Crystal	Symmetry	Case	observed	Functional	Computed band gap [eV]
SnSSe	P-3m1, No. 164	+1.5% biaxial strain in the (0001) plane, other dimensions held	SnSSe (alloy, P-3m1): band gap = 1.59 eV (nanostructure, diffuse reflectance)	LDA	0.55
Tl2SnF6	P-3m1, No. 164	-	-	HSE06@PBE	5.23
GaAlN2	Cm, No. 8	+2.4% biaxial strain in the (001) plane	-	HSE06@PBE	3.68
GaAl4Sb5	Cm, No. 8	+2.4% biaxial strain in the (100) plane	Al0.8Ga0.2Sb (alloy, F-43m): band gap = 1.49 eV (300 K, cast ingot, p-type 8.6e17 to 2.8e18 cm-3, optical)	PBE0@PBE	1.63
Hf3ZrO8	Pmm2	-	-	r2SCAN+rVV10	4.99
In3Ga2As2Sb3	Cm, No. 8	-0.75% uniaxial strain along [100]	-	PBE	0.00
SiGe2N4	P2_1/m, No. 11	+1% biaxial strain in the (010) plane	-	HSE06@PBE	4.23
Pd4GeSi3	Pm	+3.6% biaxial strain in the (001) plane	-	PBEsol	0.00
PdSi4	Ccce, No. 68	-	-	r2SCAN	0.00
MgCoO2	Pmmm, No. 47	-1% biaxial strain in the (100) plane	-	LDA	0.00
InVSe4	P2_1/c, No. 14	-0.5% uniaxial strain along [010]	-	PBEsol	0.00
SiGe	P-3m1	-	Si0.5Ge0.5 (alloy, amorphous): optical gap = 1.45 eV (film, hydrogenated a-Si,Ge:H, about 50 at.% Ge, glow discharge, Tauc plot)	HSE06	0.89